Calculated properties

- LiAlSiO4 (I-4, #82): HSE06 hybrid DFT V/N 11.5 Å^3/atom; vs measured: LiAlSiO4 (Pna21): volume = 11.54 Å³/atom (diffraction)
- BaPa2O6 (Immm): r2SCAN meta-GGA heat of formation -3.72 eV/atom
- Sr3Ag2Zn4Ga6 (I4/mmm, #139): GGA-PBE density 5.99 g/cm3, ΔE vs. competing phases 7 meV atom⁻¹, cohesive energy per atom 2.35 eV/atom, electronic density of states at the Fermi level N(EF) 0.42 per eV per atom
- Cs2Co2O5 (I213, #199): r2SCAN+U density 4.27 g/cm3, ΔE vs. competing phases 110 meV atom⁻¹